First-principles data

At the r²SCAN level, VMoN (P4/nmm) shows a density of states within about 0.2 eV of the Fermi level of 0.552 states/eV per atom.

According to GGA-PBEsol, an In-for-Ni substitution in L12 Ni<sub>3</sub>Fe (1 in 24) (remark: doubtful) has a net spin moment of the cell of 36.47 μB.

When undoped Cu2ZnSnSe4 (tetragonal (kesterite or stannite), I-4) is measured, the band gap is 0.93 eV (300 K, spectroscopic ellipsometry). According to HSE06, Ga substituting for Cu in Cu2ZnSnSe4 (I-42m) (1 in 10) (remark: doubtful) has a calculated widest gap near the Fermi level of 0.380 eV.

According to HSE06, Zr<sub>2</sub>ZnPd<sub>8</sub>Ag (I4mm, no. 107) (far pair) has a density of states within about 0.4 eV of the Fermi level of 0.154 states/eV per atom.

At the HSE06 level, Na<sub>3</sub>LiNpO<sub>5</sub> (Cm, no. 8) shows a calculated band gap of 4.10 eV.

At the vdW-DF3-opt2 level, a sheet of HfSnSe4 shows a work function of 6.04 eV.

According to GGA-PBEsol, a Ta-for-Ti substitution in γ′-TiCo<sub>3</sub> (1 in 8) has a density of states within about 0.4 eV of the Fermi level of 1.335 states/eV per atom, a spin polarisation near the Fermi level of -10.38 %, a net spin moment of the cell of 3.978 μB and a largest spin moment on one atom of 0.226 μB.

At the HSE06 level, Sr<sub>2</sub>Hg<sub>4</sub>In<sub>2</sub>BiSb (Cm, no. 8) shows a calculated band gap of 0.00 eV.

At the r²SCAN level, an As-for-P substitution in Ni<sub>5</sub>InP (P4/mmm, no. 123) (1 in 4) shows a lattice constant a of 3.672 Å, a lattice constant c of 6.386 Å, a mean distance from the doped site to its 8 nearest neighbours of 2.301 Å and a change in volume per atom of 1.386 %.

At the r²SCAN level, MgNiO3 (R-3) shows a calculated widest gap near the Fermi level of 1.631 eV and a calculated gap between filled and empty levels of 1.631 eV.

According to HSE06, the (11-20) facet of InTeS<sub>2</sub> (R-3m, no. 166) (13.2 Å film) has a work function of 4.87 eV.

At the HISS level, the (010) facet of ordered Mg<sub>0.5</sub>Zn<sub>0.5</sub>Te (Pna2<sub>1</sub>, no. 33) (4.4 Å film) shows an ionization potential of 6.66 eV.

At the r²SCAN+D4 level, KCaCl<sub>3</sub> (Cmcm, no. 63) shows a calculated widest gap near the Fermi level of 5.917 eV and a calculated gap between filled and empty levels of 5.917 eV.

According to PET-MAD-S 1.6 (machine-learned potential), Ta<sub>3</sub>Mo<sub>4</sub> (I4/mmm, no. 139) has a bulk modulus of 186 GPa.

At the r²SCAN level, a neutral As-on-B antisite in Ta<sub>3</sub>B<sub>2</sub>As (P6<sub>3</sub>/mmc, no. 194) (36-atom cell) shows a density of states within about 0.4 eV of the Fermi level of 0.220 states/eV per atom.

At the HSE06 level, Tl4Ga4S6TeSe (Cm) (remark: doubtful: it relaxed to a cell whose proportions differ from the given one's by over 8%) shows a volume of 26.1 Å³/atom.

At the OFR2 level, Mn substituting for Nb in fergusonite LuNbO4 (C2/c) (25% Mn) shows a calculated widest gap near the Fermi level of 1.560 eV and a calculated gap between filled and empty levels of 1.560 eV.

According to rVV10, a neutral Hg-on-Te antisite (site 6 of 6) in CdHg5Te6 (P1) (24-atom cell, from the pure elements) (remark: doubtful: it includes the strain energy of another functional's geometry) has a formation energy of 1.11 eV.

At the r²SCAN level, a Cu-for-Co substitution in SrVCoP<sub>2</sub> (I-4m2, no. 119) (1 in 5) shows a lattice constant a of 3.841 Å, a lattice constant c of 12.20 Å, a mean distance from the doped site to its 4 nearest neighbours of 2.382 Å and a change in volume per atom of 0.763 %.

In the lab, undoped TiO2 (phase not stated) shows a band gap of 3.2 eV (bulk). According to GGA-PBEsol, Zn substituting for Ti in ramsdellite TiO2 (Pnma) (1 in 8) (remark: doubtful) has a calculated widest gap near the Fermi level of 2.368 eV.

At the r²SCAN level, the (100) surface of Y3ZnN (Cmcm) (7.0 Å film) shows a mean distance to the nearest neighbour of 2.374 Å, a distance between the film's outermost nuclei of 5.482 Å and a shortest distance between two atoms of 2.236 Å.

According to GGA-PBEsol, the (100) facet of RuRh<sub>4</sub>Pt<sub>4</sub> (I4/mmm, no. 139) (16.3 Å film) has a surface energy of 2.60 J/m2.

At the HSE06 level, Si substituting for Ga (site 3 of 8) in Ga8Se5S3 (P3m1) (4.17% Si) shows a largest spin moment on one atom of 0.043 μB.

According to HSE06, VMoSn<sub>3</sub>Te<sub>10</sub> (Cm, no. 8) (remark: doubtful: it includes the strain energy of another functional's geometry) has a formation energy of -0.16 eV/atom.